Computed values

With PBEsol, we obtain for 3C-SiC (space group F-43m) (+2.25% shear strain between [110] and [001]) (remark: without LO-TO splitting) a top zone-centre optical mode of 799 cm⁻¹. In experiments on unstrained SiC (3C (zinc blende), F-43m), the highest zone-centre phonon is 797.5 cm⁻¹ (292 K, FTIR reflectance).

With PBEsol, we obtain for cubic TiCu3S4 (space group P-43m) (remark: without LO-TO splitting) a top zone-centre optical mode of 447 cm⁻¹.

With HSE06+D3, we obtain for CdI2-type SiS2 (uniaxially strained by -1% along [11-20]) (remark: without LO-TO splitting) a top zone-centre optical mode of 600 cm⁻¹. In the lab, unstrained SiS2 (bulk chain structure of edge-sharing tetrahedra, Ibam) shows a highest zone-centre phonon of 630 cm⁻¹ (Raman).

With r2SCAN, we obtain for rhombohedral NaScPb2O6 (space group R3) (+1% (10-10) biaxial strain, out-of-plane dimension fixed) (remark: without LO-TO splitting) a top zone-centre optical mode of 573 cm⁻¹.

Calculations on AuSn (space group P6/mmm) (on the lattice of CuSn) with MACE-MPA-0 (machine-learned potential) (remark: without LO-TO splitting) yield a top zone-centre optical mode of 247 cm⁻¹.

With PBEsol, we obtain for tetragonal Cs3TaO8 (space group I-42m) (remark: without LO-TO splitting) a top zone-centre optical mode of 900 cm⁻¹. In the lab, Cs3TaO8 (I-42m) shows a highest zone-centre phonon of 830 cm⁻¹ (powder, room-temperature Raman).

Calculations on trigonal VNb3CN3 (space group P3m1) with PBEsol (remark: without LO-TO splitting) yield a top zone-centre optical mode of 686 cm⁻¹.

With r2SCAN, we obtain for monoclinic Ba2MnH7 (space group Cm) (remark: without LO-TO splitting) a top zone-centre optical mode of 1916 cm⁻¹.

With r2SCAN, we obtain for pyrochlore In2Ge2O7 (remark: without LO-TO splitting) a top zone-centre optical mode of 818 cm⁻¹.

Calculations on cubic Ba2RhNbO6 (space group Fm-3m) with r2SCAN (remark: without LO-TO splitting) yield a top zone-centre optical mode of 774 cm⁻¹.

Calculations on Ge6S5Te (space group C2/m) with SevenNet-0 (machine-learned potential) (remark: doubtful: it relaxed to a cell whose proportions differ from the given one's by over 8%; without LO-TO splitting) yield a top zone-centre optical mode of 247 cm⁻¹.

With PBEsol, we obtain for rhombohedral V2Cu2C (space group R-3m) (remark: without LO-TO splitting) a top zone-centre optical mode of 754 cm⁻¹.

With PBEsol, we obtain for NaGaSSe (space group I212121) (remark: without LO-TO splitting) a top zone-centre optical mode of 356 cm⁻¹.

With PET-OMat-S (machine-learned potential), we obtain for monoclinic ordered Sn0.375Si0.125Ge0.5 (space group Cm) (uniaxially strained by -3% along [001]) (remark: without LO-TO splitting) a top zone-centre optical mode of 326 cm⁻¹.

With r2SCAN+D3(BJ), we obtain for NbSe2Br2 (space group P-1) (remark: without LO-TO splitting) a top zone-centre optical mode of 348 cm⁻¹.

Calculations on gamma-Si3N4 (space group Fd-3m) (+1.6% uniaxial strain along [001]) with PBEsol (remark: without LO-TO splitting) yield a top zone-centre optical mode of 945 cm⁻¹. Measurements on unstrained Si3N4 (P63/m) find a highest zone-centre phonon of 1047 cm⁻¹ (Raman).

Calculations on rhombohedral Zn2ScGa3O8 (space group R-3m) with r2SCAN (remark: without LO-TO splitting) yield a top zone-centre optical mode of 688 cm⁻¹.

With PBEsol, we obtain for trigonal LaMnNbO6 (space group P312) (remark: without LO-TO splitting) a top zone-centre optical mode of 720 cm⁻¹.

With r2SCAN, we obtain for trigonal ordered CdSe0.25Te0.75 (space group P3m1) (remark: without LO-TO splitting) a top zone-centre optical mode of 182 cm⁻¹.

Calculations on orthorhombic Li2Ga (space group Cmcm) (uniaxially strained by +2% along [010]) with PET-MAD-S 1.6 (machine-learned potential) (remark: without LO-TO splitting) yield a top zone-centre optical mode of 408 cm⁻¹.

With PBEsol, we obtain for cubic NbRhGe (space group F-43m) (remark: without LO-TO splitting) a top zone-centre optical mode of 246 cm⁻¹.

With r2SCAN, we obtain for tetragonal NiGe (space group P4/nmm) (constrained to the NiSi lattice) (remark: without LO-TO splitting) a top zone-centre optical mode of 338 cm⁻¹.

Calculations on hexagonal CaAg2Sn3 (space group P6/mmm) (constrained to the BaAg2Sn3 lattice) with HSEsol (remark: without LO-TO splitting) yield a top zone-centre optical mode of 169 cm⁻¹.

Calculations on Ba2CoGa (space group R3m) (-0.5% uniaxial strain along [11-20]) with PBEsol (remark: without LO-TO splitting) yield a top zone-centre optical mode of 201 cm⁻¹.

With PBEsol, we obtain for hexagonal V4LiCuC2 (space group P-6m2) (remark: without LO-TO splitting) a top zone-centre optical mode of 737 cm⁻¹.

Calculations on rhombohedral HgIn2Se2 (space group R-3m) with PET-OMAD-S (machine-learned potential) (remark: doubtful: it relaxed to a cell whose proportions differ from the given one's by over 8%; without LO-TO splitting) yield a top zone-centre optical mode of 219 cm⁻¹.

Calculations on hexagonal Mg4IrAuSn2 (space group P-6m2) with PBEsol (remark: without LO-TO splitting) yield a top zone-centre optical mode of 301 cm⁻¹.

Calculations on tetragonal Pb3Sn2SeTe4 (space group I4mm) (uniaxially strained by -1.2% along [100]) with PBEsol (remark: without LO-TO splitting) yield a top zone-centre optical mode of 119 cm⁻¹.

Calculations on rhombohedral ordered Mg0.5Cd0.5O (space group R3m) with r2SCAN (remark: without LO-TO splitting) yield a top zone-centre optical mode of 577 cm⁻¹.

With EAM (force field), we obtain for W5Fe (space group P4/mmm) (remark: without LO-TO splitting) a top zone-centre optical mode of 228 cm⁻¹.

With r2SCAN, we obtain for Ga3AlNAs3 (space group P3m1) (remark: without LO-TO splitting) a top zone-centre optical mode of 586 cm⁻¹.

Calculations on HfTaNbC2 (space group Imm2) (+2% biaxial strain in the (001) plane, other dimensions held) with r2SCAN (remark: without LO-TO splitting) yield a top zone-centre optical mode of 620 cm⁻¹.